orthorhombic AgAuAl (Fmm2, No. 42) by SCAN → computed band-gap energy 0.00 eV
trigonal Mo3S2Te4 (P3m1, No. 156) by PBEsol+DMFT → computed band-gap energy 0.00 eV
hexagonal Zr4HfSiN2 (P-6m2, No. 187), (0001) biaxial strain, ε = +2.4% by hybrid DFT (HSE06) → computed band-gap energy 0.00 eV
monoclinic Cs2UO2Cl4 (C2/m, No. 12) by PBEsol+U → computed band-gap energy 3.43 eV
SnIn6Te10 (R-3m) by HSEsol → computed band-gap energy 0.00 eV
WTiSeS3, sheet by hybrid DFT (HSE06) → computed band-gap energy 0.00 eV
27H-SiC by hybrid DFT (HSE06) → computed band-gap energy 2.86 eV; vs lab value: SiC (4H, P63mc): band gap 3.2 eV (300 K)
triclinic C8H9IN2O3 (P-1, No. 2) by HSE03+SOC → computed band-gap energy 3.93 eV
rhombohedral Sc3GaO6 (R3, No. 146) by GW (G₀W₀@r2SCAN) → computed band-gap energy 6.64 eV
Fe2AgAl3 (P4/mmm) by hybrid DFT (HSE06) → computed band-gap energy 0.00 eV
Ta4Ti3W (P4/mmm) by DFT (PBEsol) → computed band-gap energy 0.00 eV
tetragonal Ni5Co2Sn (I4/mmm, No. 139), at p = 5 GPa by HSE03 → computed band-gap energy 0.00 eV
KScSiSe2S2 (P21), on the lattice of KYSiSe2S2 by HSEsol → computed band-gap energy 2.88 eV
orthorhombic Co6Zn3Al2Ga (Cmmm, No. 65) by HSE12 → computed band-gap energy 0.00 eV
tetragonal Sc3Au4 (I4/mmm, No. 139) by DFT (r2SCAN) → computed band-gap energy 0.00 eV
rhombohedral Na3VTe4 (R3m, No. 160), at p = 1.5 GPa by hybrid DFT (HSE06) → computed band-gap energy 0.77 eV
tetragonal InTe (I4/mcm, No. 140) by hybrid DFT (HSE06) → computed band-gap energy 0.36 eV; vs lab value: band gap 0.4 eV (tetragonal TlSe-type, 77 K, scanning tunnelling spectroscopy)
monoclinic CoSi (C2/m, No. 12) by hybrid DFT (HSE06) → computed band-gap energy 0.00 eV
Sb6TeO12 (R-3) by hybrid DFT (HSE06) → computed band-gap energy 4.03 eV
trigonal RbLiHfF6 (P312, No. 149), at the lattice parameters of RbLiTiF6 by r2SCANh → computed band-gap energy 9.47 eV
monoclinic Sn3TaTeSe7 (Pm, No. 6) by HSE06+D3(BJ) → computed band-gap energy 0.00 eV
trigonal Ni2CoAl3 (P3m1, No. 156) by HSE03 → computed band-gap energy 0.00 eV
MgZnLa2Al2 (Immm) by hybrid DFT (HSE06) → computed band-gap energy 0.00 eV
rhombohedral BaMgZn2 (R3m, No. 160), +2% uniaxial strain parallel to [0001] by DFT-LDA → computed band-gap energy 0.00 eV